Pb2SnSSe2 [P-3m1], under biaxial strain of +1% in the (10-10) plane by HISS => computed band gap 0.4 eV
ε-indium(II) selenide, ε_[0001] = -3%, uniaxial by HSE06+D3 => computed band gap 1.0 eV [experiment: unstrained InSe (P-6m2): band gap 1.31 eV (4 K, near-band-edge photoluminescence peak)]
B-vanadia [C2/c] by sX-LDA => computed band gap 2.6 eV [experiment: V2O5 (Pmmn): band gap 2.2 eV]
KNa2ZnH5 [Immm], under biaxial strain of -1.5% in the (001) plane by B3PW91 => computed band gap 2.3 eV
Li2PbGeS3Se [Cm], under biaxial strain of +2% in the (010) plane by HISS => computed band gap 3.0 eV
InGaP2 [Cm] by optB88-vdW => computed band gap 0.8 eV [experiment: InGaP2 (alloy, F-43m): band gap 1.9 eV (295 K)]
BaSr3Pd [I4mm] by SCAN+rVV10 => computed band gap 0.0 eV
SbAsO4 [I41/a] by PBEsol0 => computed band gap 4.2 eV
Zr2AlC [R-3m], at the lattice parameters of Zr2GaC by HSE06 hybrid DFT => computed band gap 0.0 eV
Cs2SnSe3 [Cmcm] by DD-r²SCANH => computed band gap 2.2 eV
Al2Te5 [Cmc21], +2% (001) biaxial strain, out-of-plane dimension fixed by DFT-LDA => computed band gap 1.0 eV
GeSi7 [Cmm2], at the lattice parameters of SnSi7 by HSE06 hybrid DFT => computed band gap 0.6 eV
YAlCO [P63mc] by DFT (PBEsol) => computed band gap 1.3 eV
Sr2SeH2 [I4/mmm], +2.25% shear strain between [110] and [001] by HSE06 hybrid DFT => computed band gap 3.1 eV
BeCu2GeSe4 [I-4] by GW (G₀W₀@r²SCAN) => computed band gap 1.2 eV
BaIrRhC2 [I-4m2] by DFT (PBEsol) => computed band gap 0.0 eV
MnRu2Bi [Fm-3m], on the lattice of MnRu2Sb by r2SCAN meta-GGA => computed band gap 0.0 eV
Ga6As5Sb [P3m1] by HSE06 hybrid DFT => computed band gap 0.4 eV
Cs2PbZn2S4 [C2/m] by M11 => computed band gap 6.9 eV
barium metasilicate (BaSiO3) [R-3m], under biaxial strain of +2.4% in the (11-20) plane by HSE06 hybrid DFT => computed band gap 4.9 eV
SrAl2C2 [P-3m1], under biaxial strain of -0.5% in the (0001) plane by HSE06 hybrid DFT => computed band gap 1.1 eV
KLi2P [R3m] by HSE06 hybrid DFT => computed band gap 1.1 eV
NaLaHgBr6 [P312], at 1 GPa by TM => computed band gap 2.3 eV
ZrTe2Se [P21/m] by r²SCAN+D3(BJ) => computed band gap 0.0 eV